[r2SCAN] TaWMo2As4 (P-6m2) (remark: doubtful: it includes the strain energy of another functional's geometry): formation energy = 0.4 eV/atom
[LDA] HfZrS4, two-dimensional crystal, biaxially strained in plane by -2%: ionization energy = 6.3 eV
[PBE] MnFe (Pm-3m): density of states within about 0.2 eV of the Fermi level = 1.189 states/eV per atom, mean Fermi velocity = 2.969 10⁵ m/s, spin polarisation near the Fermi level = 50.56 %, largest spin moment on one atom = 1.642 μB, Drude plasma energy (mean over directions) = 6.180 eV, resistivity times mean free path, ρλ (mean over directions) = 5.601 10⁻¹⁶ Ω m²
[PBE] In2GaAlN4 (P3m1), -1% biaxial strain in the (0001) plane: theoretical smallest direct gap = 0.461 eV
[PBE+D3(BJ)] WMoS3Te (P3m1), (0001) in-plane biaxial strain of +2% (remark: doubtful: the gap is so narrow that the bands may be inverted): hole mass (harmonic mean over directions) = 0.727 m_e
[PBE+D3(BJ)] Hf3V2S2Se8 (P3m1), uniaxial [1-100] strain of +1.6%: volume = 22 Å³/atom
[GFN1-xTB (tight binding)] Sn2Si6C7Ge (P3m1): volume = 13 Å³/atom
[PBEsol] CoAl3 (Pm-3m), uniaxial [111] strain of +2.4%: lowest optical phonon at the zone centre (negative if imaginary) = 112.1 cm⁻¹
[PBEsol] CSi7 (R3): volume = 16 Å³/atom
[PBE+U] half-Heusler TaFeSb (F-43m): theoretical band gap = 0.9 eV; vs lab value: band gap = 0.53 eV (room-temperature FTIR reflectance)
[PBE] alpha-Fe2O3 (R-3c), +3% biaxial strain in the (0001) plane: volume = 11 Å³/atom; vs lab value: unstrained Fe2O3 (R-3c): volume = 10.06 Å³/atom (diffraction)
[PBEsol] Sc3Al2N5 (R-3m), -1.5% strain along [0001], no Poisson relaxation: mean distance to the nearest neighbour = 2.135 Å, shortest distance from Al to its first shell of neighbours = 2.079 Å, longest distance from Al to its first shell of neighbours = 2.100 Å
[PBEsol] Si2GeN4 (P1), uniaxial [010] strain of +1%: lattice constant a = 5.725 Å, lattice constant b = 7.977 Å, lattice constant c = 7.933 Å, density = 3.920 g/cm³, mean distance to the nearest neighbour = 1.749 Å, shortest distance from N to its first shell of neighbours = 1.707 Å
[PET-OMat-S (machine-learned potential)] Mg3Zn5O8 (P3m1), shear strain of +1.5% between the [11-20] and [0001] directions: energy relative to the unstrained cell = 0.401 meV/atom, shear stress = 0.676 GPa
[LDA] Mo2S2SeTe (P3m1), (0001) in-plane biaxial strain of +1.2%: volume = 20 Å³/atom
[LDA] Ni3TeP3Cl3 (R3), uniaxial [0001] strain of +0.8%: volume = 19 Å³/atom
[PBE] Rb3NbO8 (I-42m): lattice constant a = 7.182 Å, lattice constant c = 8.264 Å, density = 3.719 g/cm³, mean distance to the nearest neighbour = 1.895 Å; vs lab value: a = 7.061, c = 8.063 Å (single crystal, single-crystal X-ray diffraction)
[PBEsol] Fe3CoPt3Ni5 (Pmm2), (001) in-plane biaxial strain of +2%: volume = 12 Å³/atom
[PBE] Sc2GaN3 (P-3m1): bulk modulus = 200 GPa
[PBE] TaSi3C2Ge2 (P3m1): formation energy = 0.2 eV/atom
[PBE+D3(BJ)] NbWSSe3 (P3m1): density of states within about 0.2 eV of the Fermi level = 0.490 states/eV per atom
[PBEsol] greenockite (cadmium(II) sulfide): theoretical band gap = 1.1 eV; vs lab value: band gap = 2.42 eV
[vdW-DF-cx] AuCu3Sn4 (Pmma): density of states within about 0.4 eV of the Fermi level = 0.340 states/eV per atom
[PBE] silicon carbide (Pmm2): density of states within about 0.4 eV of the Fermi level = 0.126 states/eV per atom